Calculated properties

According to r2SCAN, the (013) surface of ReCoB (space group Pnma) (no spin) has a work function Φ of 4.92 eV. At the r2SCAN+U level, VLiO$_{2}$ (space group #141) shows a highest magnetic moment on any atom of 1.47 μB, a magnetisation μ$_{0M}$ of 0.00 T and an energy of the lowest non-ferromagnetic order relative to the ferromagnetic state of -42 meV per magnetic atom. According to r2SCAN, InMg(100) surface (space group #88) has a surface energy per unit area of 0.49 J/m². At the DD-r2SCANH with spin-orbit coupling level, VNbO$_{5}$ (space group #62) shows a calculated E$_{g}$ of 3.94 eV. At the r2SCAN+U level, Ba4Ni5Ti4O20 (space group P3m1) shows a V/N of 11.9 Å^3/atom. At the r2SCAN+rVV10 level, SnAl$_{2}$ZnO$_{6}$ (space group #2) shows a V/N of 10.9 Å^3/atom. According to r2SCAN+rVV10, FeTe$_{2}$ (iron ditelluride) (space group #12) has a V/N of 21.8 Å^3/atom. Experiment gives FeTe2 (Pnnm) a volume of 21.44 Å³/atom (diffraction). At the r2SCAN+rVV10 level, SiB$_{2}$CS$_{2}$ (space group #160) shows a volumetric mass density of 2.75 g/cm^3 and a cohesive energy of the solid of 5.63 eV/atom. At the r2SCAN level, RbInGeCl₆ (space group P2₁/c) shows a volumetric mass density of 3.03 g/cm^3, an energy relative to the most stable decomposition products of 19 meV/atom and a cohesive energy of the solid of 3.09 eV/atom. At the r2SCAN level, La2PdSiO6 (space group P-1) shows a V/N of 14.3 Å^3/atom. At the r2SCAN+U level, Lu2MnO4 (space group Pbca) shows a net magnetization of 0.00 μB/atom. At the r2SCAN+rVV10 level, TeSe2 (space group P-3m1) (no spin) shows a volumetric mass density of 5.76 g/cm^3 and a cohesive energy of the solid of 2.64 eV/atom. At the r2SCAN level, Ga$_{2}$PdCo$_{2}$ (space group #71) shows a V/N of 13.2 Å^3/atom. At the r2SCAN level, Th$_{4}$In$_{2}$FeCoAs$_{2}$O$_{10}$ (space group #115) shows a V/N of 16.4 Å^3/atom. At the r2SCAN+rVV10 level, IrPtBr$_{7}$ (space group #65) shows a volumetric mass density of 4.75 g/cm^3, an energy relative to the most stable decomposition products of 302 meV/atom, a cohesive energy of the solid of 2.72 eV/atom and a Fermi-level density of states of 0.80 per eV per atom. At the r2SCAN+rVV10 level, NbAsS$_{5}$ (space group #2) shows a volumetric mass density of 3.39 g/cm^3, an energy relative to the most stable decomposition products of 37 meV/atom and a cohesive energy of the solid of 4.18 eV/atom. According to r2SCAN, CrMoTi$_{2}$ (space group #166) has a volumetric mass density of 6.46 g/cm^3, an energy relative to the most stable decomposition products of 48 meV/atom, a cohesive energy of the solid of 4.64 eV/atom and a Fermi-level density of states of 0.71 per eV per atom. At the r2SCAN level, GaPdAg$_{3}$O$_{4}$ (space group #11) (spin-restricted) shows a formation energy from the elements of -0.80 eV/atom. According to r2SCAN, Al$_{2}$Fe$_{3}$ (space group #141) has a bulk modulus B$_{0}$ of 145 GPa. At the r2SCAN+rVV10 level, Ga2SnO3 (space group C2/m) (no spin) shows a formation energy from the elements of -1.75 eV/atom. At the r2SCAN+rVV10 level, HfMg$_{2}$As (space group #129) shows a V/N of 20.3 Å^3/atom. At the r2SCAN level, Ta$_{3}$FeN$_{6}$ (space group #54) shows a formation energy from the elements of -0.93 eV/atom. At the r2SCAN+U level, Co$_{3}$(AsO$_{4}$)$_{2}$ (cobaltous arsenate) (space group #2) shows a V/N of 12.2 Å^3/atom. According to r2SCAN+rVV10, Bi$_{4}$In$_{3}$HgLi (space group #215) has a net magnetization of 0.00 μB/atom.